formula & space group & case & method & remark & result & experiment \\
\hline
tetragonal AlPd2 & I4/mmm, tetragonal & - & PBEsol & - & resistivity times mean free path, ρλ (along c) 9.666 10⁻¹⁶ Ω m² & - \\
trigonal CaSrNCl & P-3m1, trigonal & - & PET-OMat-S (machine-learned potential) & - & elastic constant C44 29.69 GPa; Poisson's ratio (Hill average) 0.215; longitudinal speed of sound in a polycrystal 5.295 km/s; transverse speed of sound in a polycrystal 3.192 km/s; elastic Debye temperature 378.3 K & - \\
orthorhombic SnGe2Si2 & Imm2, orthorhombic & - & PET-OMAD-S (machine-learned potential) & - & lowest optical phonon at the zone centre (negative if imaginary) 48.96 cm⁻¹ & - \\
trigonal Fe2SrSb2 & P-3m1, trigonal & - & PET-OMat-S (machine-learned potential) & - & energy of formation -0.10 eV per atom & - \\
ZrVB4 & P6/mmm & 1 + 1 superlattice & PBEsol & doubtful: two programs disagree under PBEsol & resistivity from phonons at 300 K (in the basal plane) 7.414 μΩ cm & - \\
rhombohedral Al2YSc2N5 & R3m, rhombohedral & - & r²SCAN & - & volume 10.8 Å³ per atom & - \\
Ag2Cu5 & I4/mmm & - & PBEsol & - & bulk modulus 148 GPa & - \\
Hf3TaRh2 & P4/mmm & - & PET-MAD-S 1.6 (machine-learned potential) & - & volume 18.1 Å³ per atom & - \\
monoclinic YScO4 & Cm, monoclinic & - & PBEsol & - & lowest optical phonon at the zone centre (negative if imaginary) 163.8 cm⁻¹; mean electronic relative permittivity 4.587; mean lattice thermal conductivity at 300 K 11.55 W/(m K); mean lattice thermal conductivity at 300 K with a single isotope of each element 11.55 W/(m K); long-wavelength refractive index (mean over directions) 2.142 & - \\
tetragonal Ir2BaAs2 & I4/mmm, tetragonal & - & PET-OMat-S (machine-learned potential) & - & volume 21.9 Å³ per atom & - \\
CaMgGe2Al & I-4m2 & - & PBEsol & - & lowest optical phonon at the zone centre (negative if imaginary) 89.50 cm⁻¹; resistivity from phonons at 300 K (in the basal plane) 53.61 μΩ cm; resistivity from phonons at 300 K (along c) 15.79 μΩ cm; electron-phonon coupling constant λ 0.601; electrons' mean free path at 300 K 6.066 nm & - \\
tetragonal Sc2PN & P4/mmm, tetragonal & - & rVV10 & - & volume 15.5 Å³ per atom & - \\
monoclinic ZnPb5S5Te & Cm, monoclinic & - & r2SCAN0 & - & computed smallest direct gap 2.409 eV & - \\
orthorhombic Sc2Se2Te & Immm, orthorhombic & - & PBEsol & - & computed smallest direct gap 1.089 eV & - \\
orthorhombic GaAu3Sr2 & Pmm2, orthorhombic & - & r²SCAN & - & lattice constant a 4.038 Å; lattice constant b 4.643 Å; lattice constant c 8.066 Å; density 9.178 g/cm³; mean distance to the nearest neighbour 2.846 Å; mean distance from Ga to its 3 nearest neighbours 2.574 Å & - \\
theta-aluminum(III) oxide & - & uniaxial strain ε = -1.5% along [010] & PBEsol & without LO-TO splitting & top optical phonon 822 cm⁻¹ & unstrained Al2O3 (corundum, R-3c): highest zone-centre phonon 751 cm⁻¹ (ceramic, Raman backscattering) \\